DFT results

MnNi2S6 (C2/m), sheet, 2 layers by LDA => maximum local spin moment 2.634 μ_B
K₆MnTe₄ (P6₃mc) by SOGGA => maximum local spin moment 4.208 μ_B
Ba₅Cr₅O₁₄ (P-3m1) by PBEsol+U+SOC (remark: not the ground state) => maximum local spin moment 2.810 μ_B, largest single-atom μ_orb (magnitude) 0.056 μ_B [experiment: ordered moment = 2.1 μB (5-layer polytype, for Cr, 5 K, neutron powder diffraction)]
M'-yttrium tantalate, Mo at the Ta position (Mo(Ta)), 1-in-4 replacement by r²SCAN (remark: doubtful: differences from other cells or methods may come from unequal k-meshes, smearings or other settings) => maximum local spin moment 0.548 μ_B
Ac₈Mg₄NNi₄O₂₃ (P4mm) by BEEF-vdW => maximum local spin moment 0.512 μ_B
cubic perovskite strontium ferrate(IV) by N12-SX => maximum local spin moment 2.886 μ_B [experiment: ordered moment = 2.7 μB (cubic perovskite, for Fe, spiral order, near-stoichiometric oxygen)]
Br₆GeMn₂ (C2/m), nanosheet, 1 monolayer by r2SCAN+SOC => maximum local spin moment 4.515 μ_B, largest single-atom μ_orb (magnitude) 0.006 μ_B
tristrontium dibismuthide (Sr₃Bi₂) (R-3), Te at the Bi position (Te(Bi)), doped with 16.7% tellurium by r²SCAN => maximum local spin moment 0.045 μ_B